Q: What does LDA give for Ni₂SbAsO₈ in Imm2, no. 44 (remark: doubtful: it includes the strain energy of another functional's geometry)?
A: The heat of formation is -1.18 eV/atom.

Q: What does MACE-MPA-0+D3(BJ) (machine-learned potential) give for AgBGeSe4 in I-4?
A: The heat of formation is -0.17 eV/atom.

Task: estimate the r2SCAN result for perovskite cesium calcium hydride.
Answer: cell volume per atom 19.6 Å³ per atom

Task: estimate the PBEsol result for Si₄C₃Ge in Pm, no. 6 (+2.4% shear strain between [100] and [010]).
Answer: mean NN distance 1.949 angstrom, shortest Ge–neighbor distance in the first coordination shell 2.247 angstrom and longest Ge bond length in the first coordination shell 2.282 angstrom

Task: estimate the PET-MAD-S 1.6 (machine-learned potential) result for In₇GaP₅Sb₃ in R3m, no. 160.
Answer: B_0 56 GPa

Task: estimate the PBEsol result for BaAu₂Al₂ in P4/nmm, no. 129.
Answer: cell volume per atom 22.2 Å³ per atom

Q: What does rev-vdW-DF2 give for manganese ditelluride in R3̄m, no. 166?
A: The heat of formation is -0.18 eV/atom.
In experiments on MnTe2 (Pa-3), the formation enthalpy is -125 kJ/mol (at 298 K, from electromotive forces at 300–450 K).

Q: What does r²SCAN+rVV10 give for C₁₂H₄I₄O₂S₄ in P1̄, no. 2 (+1% biaxial strain in the (100) plane, other dimensions held)?
A: The E_strained − E_unstrained is 0.335 meV/atom and the ⟨σ_∥⟩ (tension positive) is 0.316 GPa.